DFT results

crystal  symmetry  case  functional  remark  theoretical band gap [eV]  expt.
CaNi4O8  R-3m  -  HISS  -  2.29  -
RbKCd2As2  C2/m  -  HSE12  -  0.62  -
Heusler TaCo2Ga  -  (001) plane strained biaxially by -1.2%  v2-sregTM  -  0.00  -
Li3UO4  I4/mmm, #139  [100] axis strained uniaxially by +1%  PBEsol+SOC  doubtful  0.00  -
Y2Mn2CoNiGe4  C222, #21  -  DFT (PBEsol)  -  0.00  -
MgMo2Se4  Fd-3m, #227  -  HISS  not the ground state  1.80  -
MoRuAl  I4mm, #107  -  hybrid DFT (HSE06)  -  0.00  -
In2Ga2As3Sb  Amm2, #38  -  HSE03  -  0.00  -
KTlCu4Nb2S8  Pm, #6  (100) plane strained biaxially by -2%  hybrid DFT (HSE06)  -  2.46  -
manganese disulfide (MnS2)  R-3m, #166  (0001) plane strained biaxially by +3.6%  hybrid DFT (HSE06)  -  0.16  unstrained MnS2 (Pa-3): band gap 2.0 eV (approximate value quoted from Zhou et al.)
ScZn2Sb  I4/mmm, #139  -  hybrid DFT (HSE06)  -  0.00  -
MgPd2As  Fm-3m, #225  -  DFT (LDA)  -  0.00  -
1T-palladium diselenide  P-3m1, #164  [0001] axis strained uniaxially by -1%  hybrid DFT (HSE06)  -  0.00  unstrained PdSe2 (layered pentagonal, Pbca): band gap 0.49 eV (300 K, photoconductor spectral response)
CaIn2Te4  I-4, #82  -  hybrid DFT (HSE06)  -  1.78  -
Al3As2Sb  I-4m2, #119  -  hybrid DFT (HSE06)  -  1.80  -
BNbO4  F-43m  -1% biaxial strain in the (001) plane  DFT (PBEsol)  -  4.45  -